Computed values

According to PBEsol, Li2 P1 Pt1 (P6$_{3}$/mmc) has a volume per atom of 14.2 Å3/atom. According to r2SCAN+rVV10, hexagonal hafnium diboride has a volume per atom of 9.8 Å3/atom. As measured, HfB2 (P6/mmm) has a volume of 9.90 Å³/atom (diffraction). According to r2SCAN, B1 Cu1 Pt2 (Cmcm) has a volume per atom of 12.5 Å3/atom. At the r2SCAN level, orthorhombic disilver sulfate (Fddd) shows a volume per atom of 13.7 Å3/atom. Experiment gives it a volume of 13.40 Å³/atom (diffraction). According to r2SCAN, Au1 Na1 Pb1 (Imm2) has a volume per atom of 25.6 Å3/atom. At the r2SCAN level, Li2 Mg1 Se4 Si1 (I$\bar{4}$) shows a volume per atom of 23.8 Å3/atom. According to HSE06+D3, Ba3 H4 S5 (P$\bar{3}$m1) has a volume per atom of 25.3 Å3/atom. According to r2SCAN, KPtO3 (Pm-3m) has a volume per atom of 12.5 Å3/atom. At the r2SCAN level, B4 Gd1 Nd3 O12 (P1) shows a volume per atom of 12.1 Å3/atom. At the r2SCAN level, indium monobismuthide (InBi) (P4/nmm) shows a volume per atom of 31.6 Å3/atom. When it is measured, the volume is 29.88 Å³/atom (diffraction). At the r2SCAN+rVV10 level, K1 Sb2 (C2/m) shows a volume per atom of 35.0 Å3/atom. At the r2SCAN level, Bi1 La2 Te1 (R$\bar{3}$m) shows a volume per atom of 35.6 Å3/atom. According to r2SCAN, titanium diphosphide (TiP$_{2}$) (C2/m) has a volume per atom of 15.5 Å3/atom. At the r2SCAN+rVV10 level, O4 Pb2 Th1 (I4/mmm) shows a volume per atom of 17.6 Å3/atom. At the r2SCAN level, In1 La1 Sn2 (P4/mmm) shows a volume per atom of 27.5 Å3/atom. At the r2SCAN level, Ca2Mg5Pd3 (P4/mbm) shows a volume per atom of 21.2 Å3/atom.